CoFeGaV in F-43m, #216, uniaxially strained by +1.6% along [001]
functional: LDA
remark: doubtful: the smearing may have much effect on the result
density of states within about 0.2 eV of the Fermi level: 1.233 states/eV per atom
spin polarisation near the Fermi level: 22.64 %
largest spin moment on one atom: 0.260 μB

Heusler AlCo2Nb, uniaxially strained by -1.5% along [001]
functional: LDA
density of states within about 0.2 eV of the Fermi level: 0.758 states/eV per atom
mean Fermi velocity: 2.265 10⁵ m/s
spin polarisation near the Fermi level: 2.89 %
largest spin moment on one atom: 0.804 μB
experimental value: unstrained AlCo2Nb (Fm-3m): ordered moment = 0.67 μB (for Co)

C4SiTi2W in P3m1, #156
functional: LDA
density of states within about 0.2 eV of the Fermi level: 0.274 states/eV per atom

AlLaZn3 in I4mm, #107, uniaxially strained by -1.6% along [110]
functional: GGA-PBEsol
density of states within about 0.2 eV of the Fermi level: 0.445 states/eV per atom
energy relative to the unstrained cell: 1.780 meV/atom
uniaxial stress, positive in tension: -1.727 GPa